compound, symmetry, system, theory, result, experimental value
F2Hg2O3S, P2_1/m, -, r2SCAN+D4, enthalpy of formation -1.3 eV/atom, -
BaPdH3, Cmcm, -, r2SCAN, enthalpy of formation -0.3 eV/atom, -
BaTi2P2O, P4/mmm, -, r2SCAN, "solar absorption efficiency of a flat surface 63 %; T_vis (daylight, 200 nm thick film) 0.0 %; ωp,mid/ωp,max (principal values) 0.96; power reflection coefficient at 555 nm 32 %; −ε1/ε2 at 555 nm 0.00; polarization contrast in reflectance at 555 nm 11 points", -
BrCa2F2, I4/mmm, -, optB86b-vdW, mean atomic volume 21 Å³/atom, -
AgScSe2, R-3m, -, r2SCAN+rVV10, enthalpy of formation -1.2 eV/atom, -
OsSn3Tc2Zr3, P-62m, -, r2SCAN, mean atomic volume 19 Å³/atom, -
tetragonal perovskite CdF3Rb, -, -, "HSE06, on the structure from r2SCAN", HSE06 electronic dielectric constant 2.22, -
F6Sn2Sr, P1, -, "a learned potential, on a structure that the potential relaxed and DFT didn't", "volume of the MLFF-optimized structure without DFT optimization 16.77 Å³/atom; MLIP formation energy (MLIP-relaxed structure, no DFT relaxation) -3.005 eV/atom; ML-potential decomposition energy (negative if stable, structure relaxed by the potential and not by DFT) 8 meV per atom", -
α-SSn, Pnma, -, derived from G₀W₀@r2SCAN, calculated absolute difference between the G0W0 band gap and 0.8 eV 0.49 eV, -
Ba2HO6SrTa, P1, -, r2SCAN, electronic part of the relative permittivity at the r²SCAN level 3.72, -
TiReSi, P-62m, -, r2SCAN, mean atomic volume 14 Å³/atom, -
AsO5V, P4/n, -, r2SCAN+rVV10, low-frequency dielectric constant 16, -
CaCd3, Pm-3m, -, r2SCAN, width of the photon-energy interval showing hyperbolic behaviour 0.00 eV; chroma 4; CIE L* 96; a* -1; yellowness (b*) 4; lowest of the three principal plasma energies 7.49 eV, -
LiBF4, Cmcm, -, r2SCAN, optical permittivity ε_opt 1.84; min. optical phonon freq. 107 1/cm; max. Gamma-point phonon frequency (incl. LO/TO splitting) 1209 1/cm; dielectric factor 1/ε∞ − 1/ε0 in the Fröhlich coupling 0.370, -
CdCl2-type CdBr2, R-3m, -, r2SCAN+rVV10, min. optical phonon freq. (Γ point) 81 1/cm; max. Gamma-point phonon frequency (incl. LO/TO splitting) 183 1/cm; lowest principal static relative permittivity 4.28, -
InO6SbSn, P312, -, HSE06, calculated band gap 2.4 eV, -
BLaPt2, P6_222, -, r2SCAN, "lowest principal value of ρe-ph at 300 K from the r2SCAN functional 36.94 uOhm cm; ratio of the largest to the smallest principal resistivity calculated with r2SCAN 1.59; ρph(77 K) from Ziman's formula with r2SCAN 9.73 uOhm cm; r2SCAN relative temperature coefficient of the electron-phonon resistivity, d(ln ρ)/dT, at 300 K 0.365 % per K; τ_Drude (300 K, r2SCAN) 13.5 fs; intraband plasma energy at the r2SCAN level 2.72 eV", -
Ba2CaLaSb3, P3c1, temperature: 300, r2SCAN+rVV10, "c-axis phonon thermal conductivity κph at T = 300 K (Boltzmann transport equation, r²SCAN meta-GGA) 0.94 W/m-K", -
GeLi2Rh, Fm-3m, -, r2SCAN, mean atomic volume 12 Å³/atom, -
Cd2LaNi, Cmcm, -, r2SCAN, enthalpy of formation -0.4 eV/atom, -
LaCdSbO, P4/nmm, -, HSE06, calculated minimum direct band gap 1.45 eV, -
B8BeLu2Ni, Amm2, -, r2SCAN, calculated density 7.67 g/cm³; energy above the convex hull of competing phases 21 meV per atom; E_coh 6.11 eV/atom; N(EF) 0.18 per eV per atom, -
In2S2Te3, Cmc2_1, -, r2SCAN+rVV10, electron DOS mass 0.90 m_e; electron effective mass in the lightest direction 0.30 m_e; electron effective mass in the heaviest direction 1.81 m_e; energy separation to the next conduction band at the CBM 0.42 eV; hole DOS mass 2.02 m_e; minimum eigenvalue of the hole effective-mass tensor 0.19 m_e, -
NaO8TbW2, P1, -, r2SCAN, calculated density 7.41 g/cm³; energy above the convex hull of competing phases 7 meV per atom, -
BHNSc2, R-3m, -, PBE, total magnetic moment per atom 0.0 Bohr magnetons per atom, -
Hf2Pd, I4/mmm, -, r2SCAN, calculated density 13.31 g/cm³; energy above the convex hull of competing phases -46 meV per atom; E_coh 6.12 eV/atom; N(EF) 0.57 per eV per atom, -
Ag2MgSe2, P-3m1, -, r2SCAN, mean atomic volume 21 Å³/atom, -
K2S3Zr, Cmc2_1, "gap: HSE06, wavelength: 589, thickness: 500", "r2SCAN+rVV10 with independent particles and HSE06's gap, at 589 nm", index of refraction at λ = 589 nm (if hν is below the direct bandgap) 2.23; optical birefringence at λ = 589 nm (provided ħω is below the direct bandgap) 0.230, -
BaSrTi2O6, Amm2, -, DD-r2SCANH with spin-orbit coupling, calculated band gap 3.9 eV, "Ba0.5Sr0.5TiO3 (alloy, Pm-3m): optical gap 3.05 eV (film, spin-coated at 5500 rpm on Si, annealed at 850 C, Tauc plot from reflectance)"
P2VW, P-3m1, -, r2SCAN, width of the photon-energy interval showing hyperbolic behaviour 0.00 eV; chroma 4; CIE L* 77; a* -1; yellowness (b*) 4; lowest of the three principal plasma energies 3.85 eV, -
cubic ITl, -, -, "r2SCAN, of the electrons alone", double refraction 0.000; RI 2.542, "refractive index 2.78 (CsCl type, at 589 nm, approximate)"
Ba3BrGaS4, I4/mcm, -, r2SCAN+rVV10, mean atomic volume 27 Å³/atom, "Ba3BrGaS4 (Pnma): volume 27.56 Å³/atom (153 K, diffraction)"